Calculated properties

Ge₂SbGaTe₅ in P3m1 (ε_biax = -0.5% in the (0001) plane) was studied in r²SCAN, where its N(E) within ~0.2 eV of E_F equals 0.266 states/eV per atom.
ScAlCO in R3m (P = 20 GPa) was studied in r²SCAN (remark: doubtful), where its N(E) within ~0.2 eV of E_F equals 0.043 states/eV per atom.
Ru₃Ga in Fm3̄m was studied in vdW-DF-C09, where its N(E) within ~0.2 eV of E_F equals 0.913 states/eV per atom, its mean Fermi speed equals 2.264 10⁵ m/s, its near-E_F spin polarization equals -13.35 % and its maximum local spin moment equals 0.865 Bohr magnetons.
PdCd3 in Pm-3m (+3% uniaxial strain along [001], other dimensions held) was studied in PW91, where its N(E) within ~0.2 eV of E_F equals 0.323 states/eV per atom, its mean Fermi speed equals 11.51 10⁵ m/s, its total energy per atom referenced to zero strain equals 4.787 meV/atom and its σ_uniaxial (tensile > 0) equals 2.625 GPa.
Within GGA-PBEsol, Pd₂CuSn in P6̄m2 is found to have a N(E) within ~0.2 eV of E_F of 0.412 states/eV per atom and a mean Fermi speed of 6.178 10⁵ m/s.
Within GGA-PBE, beta-Co is found to have a N(E) within ~0.2 eV of E_F of 1.127 states/eV per atom, a mean Fermi speed of 3.789 10⁵ m/s, a near-E_F spin polarization of -73.56 % and a maximum local spin moment of 1.661 Bohr magnetons. Measurements on Co (cubic close-packed (fcc), nanocrystalline, Fm-3m) find an ordered moment of 1.8 μB (film, 21.6 nm, for Co, 300 K, SQUID magnetometry).
A sheet of Zr2Sn2SSe7 was studied in GGA-PBEsol, where its N(E) within ~0.2 eV of E_F equals 0.193 states/eV per atom.
Within TPSS, PdSn₄ in Ccce is found to have a N(E) within ~0.2 eV of E_F of 0.379 states/eV per atom.